Calculated properties

crystal, space group, case, theory, theoretical band gap [eV], experimental value
Cu2GeSe3(010) surface, "Cc, monoclinic", 6.0-Å-thick slab, PBEsol+D3(BJ), 0.00, "bulk Cu2GeSe3 (Cc): band gap 0.81 eV (300 K, optical absorption edge)"
O3SrZr(100) surface, "Pnma, orthorhombic", 8.7-Å-thick slab, TPSS, 3.70, -
AgF4Li(001) surface, "P2_1/c, monoclinic", 12.1-Å-thick slab, HSE06@PBE, 2.69, -
CN2Ta2V, "Amm2, orthorhombic", -, DFT (LDA), 0.00, -
rock-salt PbSe, "Fm-3m, cubic", -, DFT-PBE, 0.44, "band gap 0.18 eV (rocksalt, 82 K, optical absorption)"
SnSi2Ge3, Imm2, -, PBE0@PBE, 1.47, -
Ge2N2O(010) surface, "Cmc2_1, orthorhombic", 11.7-Å-thick slab, HSE06@PBE, 2.99, -
GeSc2Te4(100) surface, "I-4m2, tetragonal", 8.7-Å-thick slab, DFT-HSE06, 1.10, -
Cd2SeTe, "P3m1, trigonal", -, DFT-r2SCAN, 0.66, -
SSe3W2, "P2/m, monoclinic", -, PBE+D3(BJ), 0.82, -
AgCuSn, "I4/mmm, tetragonal", -, DFT (LDA), 0.00, -
MoO9W2, "Cmmm, orthorhombic", -, B3LYP, 1.67, -